{"formula": "Al4Ni (001) surface", "sg": "I4/m", "case": "slab thickness = 3.9 Å", "xc": "DFT (PBE)", "surface energy per unit area [J/m²]": 0.95}
{"formula": "Sc3BiSe2S4", "case": "2D slab", "xc": "MACE-MPA-0 (machine-learned potential)", "heat of formation [eV/atom]": -1.42}
{"formula": "CoNiSi4", "sg": "R-3m", "case": "(11-20) surface, 7.5 Å film", "xc": "DFT (PBEsol)", "surface energy per unit area [J/m²]": 1.78}
{"formula": "HfSnSi2O8", "sg": "P-1", "xc": "SevenNet-l3i5 (machine-learned potential)", "B0 [GPa]": 208}
{"formula": "TaTiC2", "sg": "P4/mmm", "xc": "DFT (PBEsol)", "density of states N(E) averaged over approximately EF ± 0.2 eV [states/eV per atom]": 0.302, "avg. Fermi velocity vF [10⁵ m/s]": 6.784}
{"formula": "Zn2Mn3O8", "sg": "P63mc", "case": "Al substituting for Zn (4-fold site), 1 in 4", "xc": "DFT (PBE)", "cell spin magnetic moment [Bohr magnetons]": 17, "max. atomic spin moment ms [Bohr magnetons]": 2.639}
{"formula": "Pt2AuAg", "sg": "C2/m", "xc": "WC", "density of states N(E) averaged over approximately EF ± 0.2 eV [states/eV per atom]": 0.478}
{"formula": "SnSi3", "sg": "R3m", "case": "Sb replacing Si (next to 3 Si and 1 Sn), 1/21 substitution", "xc": "SCAN", "remark": "doubtful: it includes the strain energy of another functional's geometry", "substitutional energy [eV]": 0.60}
{"formula": "Ga3SbS4", "sg": "I4/mmm", "case": "(100) surface, 13.7 Å film", "xc": "DFT (PBE)", "avg. NN distance rNN [Å]": 2.617, "z_max − z_min of the slab's atomic positions [Å]": 11.02, "minimum nearest-neighbour distance [Å]": 2.508}
{"formula": "AlScLuN3 (010) surface", "sg": "Imm2", "case": "slab thickness = 9.0 Å", "xc": "HSE06 hybrid DFT", "calculated minimum direct energy gap [eV]": 1.819}
{"formula": "Ga3AlAs4", "sg": "Pm-3m", "xc": "DFT (PBE)", "B0 [GPa]": 76}
{"formula": "GaAl5Se6", "case": "2D slab", "xc": "MS2", "remark": "doubtful", "CBM depth below vacuum [eV]": 3.65}
{"formula": "marcasite-type FeSe2", "sg": "Pnnm", "case": "(010) surface, 11.6 Å film", "xc": "r2SCAN+rVV10", "remark": "doubtful", "E_vac − E_VBM [eV]": 5.10}
{"formula": "MgCd4Se3Te2", "sg": "Cm", "case": "neutral Te vacancy (next to 4 Cd), 30-atom cell, from the pure elements", "xc": "DFT (PBEsol)", "energy of formation [eV]": 2.30}
{"formula": "B2 RuAl", "sg": "Pm-3m", "case": "(110) surface, 12.6 Å film", "xc": "DFT (PBE)", "density of states N(E) averaged over approximately EF ± 0.2 eV [states/eV per atom]": 0.921}
{"formula": "InAg3S2", "sg": "Ibam", "xc": "DFT (PBEsol)", "heat of formation [eV/atom]": 0.00}
{"formula": "MoTiWS6", "sg": "Cm", "case": "2D slab, number of layers: 1", "xc": "optB88-vdW", "E_vac − E_VBM [eV]": 6.33}
{"formula": "Fe", "sg": "Fm-3m", "case": "(111) surface, 13.8 Å film", "observed": "Fe (phase not stated): mean surface energy = 2.08 J/m² (at the melting point)", "xc": "SCAN", "remark": "doubtful: it includes the strain energy of another functional's geometry", "surface energy per unit area [J/m²]": 3.04}
{"formula": "PtSnS2Se2", "sg": "Pm", "case": "neutral Pt antisite on the Se site (next to 2 Pt and 1 Sn), supercell of 24 atoms", "xc": "optB88-vdW", "calculated widest DOS gap near the Fermi level EF [eV]": 0.690, "calculated HOMO-LUMO gap [eV]": 0.690}
{"formula": "Sc2B2S5O", "sg": "C2", "xc": "DFT (PBE)", "mean shortest distance from O to any other atom [Å]": 1.373, "mean shortest distance from S to any other atom [Å]": 1.827}
{"formula": "Ti2ZrHf2S10", "sg": "C2", "case": "2D slab, number of layers: 1", "xc": "PBE+D3(BJ)", "directionally averaged hole effective mass (harmonic mean) [m0]": 0.209}
{"formula": "ThOSe (100) surface", "sg": "P4/nmm", "case": "slab thickness = 6.0 Å", "xc": "r2SCAN+rVV10", "E_vac − E_VBM [eV]": 4.95}
{"formula": "Li3PS4", "sg": "I-42m", "case": "(100) surface, 11.1 Å film", "xc": "DFT (PBEsol)", "E_vac − E_VBM [eV]": 5.72}
{"formula": "ZnMn (110) surface", "sg": "Pm-3m", "case": "slab thickness = 17.0 Å", "xc": "DFT-LDA", "remark": "not the ground state", "E_vac − EF [eV]": 4.56}
{"formula": "Nb2TaC3 (10-10) surface", "sg": "P-3m1", "case": "slab thickness = 8.2 Å", "xc": "DFT (PBE)", "surface energy per unit area [J/m²]": 3.12}
{"formula": "Zn3MgO4", "sg": "P3m1", "observed": "Mg0.25Zn0.75O (alloy, wurtzite, P63mc): band gap = 3.8 eV (film, 300 K, optical absorption)", "xc": "PBE0", "calculated widest DOS gap near the Fermi level EF [eV]": 3.754, "calculated HOMO-LUMO gap [eV]": 3.754}
{"formula": "PtKCsCl3Br3", "sg": "R3m", "xc": "HSEsol", "calculated bandgap [eV]": 2.71}
{"formula": "In8SeS7", "sg": "Cm", "xc": "DFT (PBEsol)", "volume [Å³ per atom]": 23.3}
{"formula": "SnSi2CGe2", "sg": "P3m1", "case": "Al substituting for Sn (4-fold site), 1 in 6", "xc": "DFT (PBE)", "remark": "doubtful", "cell spin magnetic moment [Bohr magnetons]": 0.360, "max. atomic spin moment ms [Bohr magnetons]": 0.022}
{"formula": "Ru2NbTi", "sg": "P4/mmm", "xc": "PET-OMat-S (machine-learned potential)", "arithmetic mean of the Voigt and Reuss shear moduli [GPa]": 81.20, "E_Hill [GPa]": 216.6, "elastic stiffness constant C11 [GPa]": 342.3, "elastic stiffness constant C12 [GPa]": 135.2, "elastic stiffness constant C13 [GPa]": 173.7, "elastic stiffness constant C33 [GPa]": 302.6}
{"formula": "ZrN", "sg": "I4/mmm", "case": "neutral N-site vacancy, in-plane strain: +3% biaxial, plane: (001), cell size: 32 atoms, μ_Zr at the Zr-rich limit", "xc": "PET-OMAD-S (machine-learned potential)", "energy of formation [eV]": -0.81}
{"formula": "MnGe", "sg": "P213", "case": "(001) surface, 4.8 Å film", "xc": "DFT (PBEsol)", "density of states N(E) averaged over approximately EF ± 0.2 eV [states/eV per atom]": 0.704, "spin polarization near EF [%]": -24.63, "max. atomic spin moment ms [Bohr magnetons]": 2.894}